First-principles data

NiIr₇ in Fm3̄m by SevenNet-0 (machine-learned potential) => wavenumber of the lowest-lying optical phonon at the Brillouin zone centre (negative if imaginary) 51.48 cm-1
ordered CGe₀.₄Si₀.₆ in Imm2 by DFT-LDA => average volume per atom 12 Å3/atom
Sb₂Te₃ in P3̄m1 by optB86b-vdW => computed direct band gap 0.175 eV
ordered ZnSe₀.₅Te₀.₅ in P3m1 by MACE-MPA-0+D3(BJ) (machine-learned potential) (remark: without LO-TO splitting) => maximum zone-center phonon frequency (no LO-TO splitting) 208 cm-1
CdTiBr₆ in R3̄ by GGA-PBEsol => θ_D from the mean sound velocity 189.1 K
InGaS2 in R3m by rev-vdW-DF2 => orientationally averaged effective hole mass (harmonic average) 0.274 m₀, Voigt–Reuss–Hill shear modulus 17.79 GPa, isotropic Young's modulus in the Voigt–Reuss–Hill (VRH) scheme 44.59 GPa, C11 87.11 GPa, C12 24.97 GPa
ordered In₀.₁₂₅Al₀.₈₇₅As₀.₆₂₅Sb₀.₃₇₅ in R3m by PET-OMat-S+D3(BJ) (machine-learned potential) (remark: without LO-TO splitting) => maximum zone-center phonon frequency (no LO-TO splitting) 372 cm-1
ordered Ba₀.₅Sr₁.₅Au₂Sn in C2 by rev-vdW-DF2 => mean density of states in a window of roughly ±0.4 eV centred on E_F 0.377 states/eV per atom
Sc₂GaN₃ in Pmmn by r²SCAN => average volume per atom 11 Å3/atom
ordered Si₀.₅Ge₀.₅ in P2₁, ε_[100] = -2%, uniaxial by HSE => computed direct band gap 1.427 eV
Cu₃Sc₃SeS₅ in P31m by HSE (remark: doubtful: it includes the strain energy of another functional's geometry) => formation enthalpy -1.2 eV per atom
Cd₅Sn₃Se₈ in R3̄m by GGA-PBEsol => C33 90.58 GPa, C44 30.26 GPa, Poisson's ratio (Hill) 0.323, longitudinal sound speed in the polycrystalline material 3.841 km/s, polycrystalline shear wave velocity 1.964 km/s, θ_D from the mean sound velocity 227.8 K
AuGaSeTe in Cc by HISS => m_e* 0.08 m₀
AlSb, ε_[110] = +2%, uniaxial by r²SCAN => average volume per atom 30 Å3/atom; vs expt.: unstrained AlSb (F-43m): volume 28.86 Å³/atom (diffraction)
ordered Sn₀.₅Ge₀.₂₅Si₀.₂₅O₂ in C2/m by GGA-PBEsol => m_e* 0.23 m₀
In₂PdNi in P4/mmm by HSE => wavenumber of the lowest-lying optical phonon at the Brillouin zone centre (negative if imaginary) 57.70 cm-1
B2 NiMn, ε_[001] = +1.5%, uniaxial by r²SCAN => net spin moment 2.4 μB/atom
Cs₂RbK₃TeS₂Se₃ in P1 by HSE => computed energy band gap 1.9 eV
ordered YInSe₂.₅S₀.₅ in Cm, ε_[001] = -3%, uniaxial by DD-RSH-CAM => computed direct band gap 1.480 eV
InGa2N3 in P3m1, +2.4% biaxial strain in the (0001) plane by r²SCAN => out-of-plane strain normal to (0001) -1.192 %
InGaAl₄P₆ in P3m1 by PBEsol+SOC => computed energy band gap 1.0 eV
LaPt2Al2 in P4/mmm, on the lattice of LaPt2Zn2 by GGA-PBEsol => mean density of states in a window of roughly ±0.2 eV centred on E_F 0.608 states/eV per atom, Drude plasma energy ħω_p averaged over directions 5.871 eV, unscreened plasma energy in the basal plane 6.640 eV, c-axis Drude plasma frequency 3.901 eV, product of resistivity and electron mean free path, averaged over directions 9.416 10⁻¹⁶ Ω m², basal-plane ρλ 7.589 10⁻¹⁶ Ω m²
Te5Se3O16 in Pm by SCAN+rVV10 (remark: doubtful) => orientationally averaged effective hole mass (harmonic average) 1.179 m₀
KCdAs in P4/nmm by GGA-PBEsol => formation enthalpy -0.4 eV per atom